DFT results

rock salt YN [Fm-3m] was studied in DFT-PBEsol, where its cell volume per atom equals 14.3 Å³ per atom. In the lab, YN (Fm-3m) shows a volume of 14.65 Å³/atom (diffraction).
Within DFT-PBEsol, CrB-type CaSi [Cmcm] is found to have a cell volume per atom of 23.1 Å³ per atom. In experiments on it, the volume is 24.22 Å³/atom (diffraction).
MnFe$_2$Pd$_4$Co$_5$ [Pmm2] was studied in SevenNet-l3i5 (machine-learned potential), where its cell volume per atom equals 12.8 Å³ per atom.
γ-InSe [R3m] (at 1.5 GPa) was studied in PBEsol+D3, where its cell volume per atom equals 26.7 Å³ per atom.